## InAl₃P₃As (space group Pmm2, No. 25), pressurized to 1.5 GPa
HSE06 hybrid DFT results
computed band gap: 2.10 eV

## Hf2TiS5Se (space group Cm)
HSE06+D3(BJ) results
computed band gap: 0.96 eV

## NbPtGa (space group F4̄3m, No. 216)
QSGW results
computed band gap: 0.91 eV

## AgHfPd₂ (space group P4/mmm, No. 123)
WC results
computed band gap: 0.00 eV

## tungsten(IV) telluride (WTe₂) (space group R3m, No. 160), under biaxial strain of -1.5% in the (0001) plane
HSE06 hybrid DFT results
computed band gap: 1.37 eV
measured: WTe2 (1T' monolayer, Pmn21): band gap 0.06 eV (monolayer, film, doped, ARPES)

## TaNbCN (space group Pmm2, No. 25)
HSE06 hybrid DFT results
computed band gap: 0.00 eV

## Mg2BN2Br (space group C2/c)
B3LYP results
computed band gap: 5.09 eV

## YNiAgZn (space group R3m, No. 160)
r2SCAN meta-GGA results
computed band gap: 0.00 eV

## LiBiS₂ (space group R3̄m, No. 166)
GW (G0W0@PBE) results
computed band gap: 1.98 eV

## AgBa₂Br₅ (space group C2/c, No. 15)
DFT-LDA results
computed band gap: 2.17 eV

## 10H-SiC (space group P3m1), +1% uniaxial strain along [0001], other dimensions held
GFN1-xTB (tight binding) results
computed band gap: 2.27 eV
measured: unstrained SiC (4H, P63mc): band gap 3.28 eV

## bismuth thioiodide (BiSI) (space group P3m1, No. 156)
GW (G0W0@r2SCAN) results
computed band gap: 2.64 eV
measured: BiSI (Pnma): optical gap 1.56 eV (light polarised E parallel to c)

## Ti₃Ru₂Cu (space group P4/mmm, No. 123)
HSE12 results
computed band gap: 0.00 eV

## Cd2Sn2BiAs3 (space group C2)
HSE06 hybrid DFT results
computed band gap: 0.00 eV

## In₂GaAs₂Sb (space group P3̄m1, No. 164), shear strain of +1.12% between the [0001] and [11̄00] directions
HISS+SOC results
computed band gap: 0.00 eV

## Pb₂STe (space group R3̄m, No. 166)
DFT (PBEsol) results
computed band gap: 0.38 eV

## Al2NP (space group R3m), -1.2% biaxial strain in the (0001) plane
SCAN0 results
computed band gap: 1.13 eV

## BiGaO₃ (space group Cm, No. 8), pressurized to 12 GPa
HISS results
remark: doubtful: the cell may not be fully relaxed
computed band gap: 3.49 eV

## Cs₂PtH₂ (space group I4/mmm, No. 139)
r2SCAN meta-GGA results
computed band gap: 1.85 eV

## ZnSe (space group P6422)
HSEsol results
computed band gap: 1.71 eV
measured: ZnSe (cubic, F-43m): band gap 2.8 eV

## HfNiP (space group P-6m2)
HSE06 hybrid DFT results
computed band gap: 0.00 eV

## rhombohedral ScCuO₂, uniaxially strained by -2.4% along [11̄00]
HSE06 hybrid DFT results
computed band gap: 3.51 eV
measured: unstrained ScCuO2 (3-layer polytype, R-3m): optical gap 3.88 eV (powder, UV-vis absorption spectra)

## In₂GaPSb₂ (space group P4̄m2, No. 115), in the In₂GaAsSb₂ lattice
HSE06 hybrid DFT results
computed band gap: 0.18 eV

## SrMgSe2 (space group R-3m)
r2SCAN meta-GGA results
computed band gap: 2.78 eV